TaNi (P4/nmm)
functional: r²SCAN+rVV10
N(E) within ~0.4 eV of E<sub>F</sub>: 0.499 states/eV per atom

zircon ScVO<sub>4</sub>
functional: RS-DDH
calculated largest spacing between adjacent energy levels near the Fermi level: 4.640 eV
calculated occupied-unoccupied gap: 4.640 eV
experiment: optical gap = 3.49 eV (77 K, lowest band of the luminescence excitation spectrum)

MnBeTe<sub>2</sub> (Cm)
functional: r²SCAN
remark: not the ground state
magnetic moment per atom: 1.25 μB/atom

(010)-oriented SrFeN<sub>2</sub> surface (P2<sub>1</sub>/c), d<sub>slab</sub> = 15.3 Å
functional: DFT-LDA
remark: doubtful: it includes the strain energy of another functional's geometry
γ<sub>surf</sub>: 1.34 J/m^2

wolframite InTaO4 (P2/c), Zn substituting for In, 1 in 4
functional: N12
total spin magnetic moment of the cell: 1 μ_B
maximum local spin moment: 0.095 μ_B

Bi<sub>2</sub>STeI<sub>2</sub> (Pm)
functional: HISS+SOC
effective mass of electrons: 0.26 m_e

(100)-oriented Cu<sub>2</sub>GaAsSe<sub>4</sub> surface (I-42m), d<sub>slab</sub> = 5.7 Å
functional: GGA-PBEsol
γ<sub>surf</sub>: 0.54 J/m^2

Na<sub>4</sub>LiI<sub>5</sub> (Immm)
functional: GGA-PBEsol
cell volume per atom: 31.4 Å3/atom